Calculated properties

Formula & Symmetry & Case & Method & Remark & Result & experimental value \\
\hline
AgPd5Te8 & F-43m & - & DFT-r2SCAN & - & crystal density 7.53 g/cm3; decomposition energy (negative if stable) 41 meV/atom; atomisation energy per atom 3.25 eV atom⁻¹; DOS(E_F) 0.62 per eV per atom & - \\
Y2PS & R-3m & (10-14) surface & DFT-r2SCAN & - & workfunction 2.7 eV & - \\
CoW3(PO4)6 & R3 & - & r²SCAN+U & the magnetic order is undecided & largest local moment 2.65 μB; J_s 0.03 T; E(lowest non-FM order) − E(FM) -2 meV per magnetic atom & - \\
TaV2 & I4/mmm & (110) surface, slab: large & BEEF-vdW, on RPBE's structures & - & E_ads of CO (BEEF-vdW) -2.53 eV & - \\
orthorhombic barium metasilicate & - & Se(i) & DFT-r2SCAN & - & Se–host binding energy for a single guest atom -2.43 eV; volume change on inserting one Se atom 42.5 Å^3; total magnetic moment of the cell with one extra Se atom relative to the pristine cell 0.00 μB & - \\
double perovskite tricalcium tungstate & - & - & DFT-HSE06 & - & calculated E_g^dir 4.90 eV & - \\
stibioclaudetite (SbAsO3) & P21/c & - & r²SCAN+rVV10 & - & cell volume per atom 16 Å³/atom & volume 16.22 Å³/atom (diffraction) \\
InAsO3 & R3m & - & r²SCAN+rVV10 & - & E_form -1.6 eV atom⁻¹ & - \\